Simulation summary

LiNbO3-type ZnTiO₃, Cu dopant on a Zn site, 1 out of 8 by DFT-PBEsol -> calculated widest gap near the Fermi level 1.565 eV, calculated gap between filled and empty levels 0.314 eV [experiment: undoped ZnTiO3 (R-3): band gap = 3.1 eV]
τ-boride Co₂₀Al₃B₆ by optB88-vdW -> density of states within about 0.4 eV of the Fermi level 1.102 states/eV per atom, spin polarisation near the Fermi level -40.05 %, largest spin moment on one atom 1.102 μB [experiment: ordered moment = 0.6 μB (for Co, thermomagnetic measurement)]
Pb4 S5 Sn1 (space group C2/m), neutral Sn antisite on the Pb site (site 1 of 2), 30-atom supercell by optB88-vdW -> calculated widest gap near the Fermi level 0.349 eV, calculated gap between filled and empty levels 0.349 eV [experiment: undoped Pb0.8Sn0.2S (alloy, Pnma): band gap = 1.22 eV (295 K, diffuse reflectance)]
Mo1 Re1 S4 (space group Pm), sheet, 2 layers thick by r2SCAN+D3(BJ) -> mean distance to the nearest neighbour 2.371 Å, height between the outermost atoms 9.334 Å, mean spacing of the layers 6.133 Å
In3 Pd2 Sr2 (space group C2/m), (001)-oriented surface, film 7.0 angstroms in thickness by DFT-PBEsol -> surface energy 1.0 J/m²
Cr1 S2 (space group R3m), neutral interstitial O atom, 48-atom supercell by rVV10 -> largest shift of a host atom 0.307 Å
Y9AgPd5Cu3 (space group Cm), close pair by DFT-r2SCAN -> shortest distance between the two Ag atoms 3.431 Å
Fe1 In2 Se4 (space group I-42m), (101)-oriented surface, film 5.1 angstroms in thickness by r2SCAN+rVV10 -> electron affinity 4.6 eV